Calculated properties

* YTeF (C2/m, No. 12): r2SCAN+D3(BJ)-ATM V/N 24.2 Å3/atom
* Ca3SSe2 (P-3m1): optPBE-vdW V/N 25.5 Å3/atom
* Ca2Cd2SiGe (Imma, No. 74): DFT-r2SCAN V/N 23.5 Å3/atom
* PbCd3S4 (I-42m, No. 121): MS1 V/N 28.1 Å3/atom
* SiGe5 (P-4m2, No. 115): PET-OMAD-S (machine-learned potential) V/N 22.2 Å3/atom
* InGa3P3Sb (R3m, No. 160), +1% biaxial strain in the (0001) plane: r2SCAN+SOC V/N 24.0 Å3/atom
* CdZnHg2STe3 (Amm2, No. 38), -2.4% biaxial strain in the (001) plane: Stillinger-Weber (force field) V/N 29.4 Å3/atom
* VMoGe4 (C2/m, No. 12): HISS V/N 14.3 Å3/atom
* ScRhNiIn (F-43m): DFT-HSE06 V/N 15.9 Å3/atom
* In5Cu (P-3m1, No. 164): DFT-PBEsol V/N 23.0 Å3/atom
* LiCl (P63/mmc, No. 194): mBEEF V/N 19.3 Å3/atom; vs experiment: LiCl (Fm-3m): volume 17.00 Å³/atom (diffraction)
* Ti2Nb4C3 (P-3m1): DFT-r2SCAN V/N 13.8 Å3/atom
* MgSnP2 (I-42d, No. 122), +1.2% uniaxial strain along [110]: SevenNet-l3i5 (machine-learned potential) V/N 25.6 Å3/atom
* Hf4IrAu (P4/mmm): DFT-PBEsol V/N 19.1 Å3/atom
* SrAg3Si2 (P6/mmm, No. 191): DFT-PBEsol V/N 19.4 Å3/atom
* Ru3WO8 (Immm, No. 71): DFT-HSE06 V/N 10.6 Å3/atom
* Cd4Te3Se (Amm2, No. 38): PET-OMAD-S (machine-learned potential) V/N 34.4 Å3/atom
* CuAg2C3N3S3 (Cm, No. 8): r2SCAN-L V/N 20.7 Å3/atom
* AlTaO4 (P2/c, No. 13): DFT (LDA) V/N 9.8 Å3/atom; vs experiment: AlTaO4 (C2/m): volume 11.73 Å³/atom (diffraction)
* TaNbN2 (Pmm2, No. 25): PET-MAD-S 1.6 (machine-learned potential) V/N 10.8 Å3/atom
* LaNiGe2 (R-3m, No. 166): SG4 V/N 18.9 Å3/atom
* LaFeF6 (Fm-3m, No. 225), +1.6% biaxial strain in the (110) plane: DFT-r2SCAN V/N 19.7 Å3/atom
* CdNbAu2 (P4/mmm, No. 123): BEEF-vdW V/N 19.0 Å3/atom
* K3InCl6 (R-3): Hartree-Fock V/N 34.1 Å3/atom; vs experiment: K3InCl6 (P21/c): volume 27.65 Å³/atom (295 K, diffraction)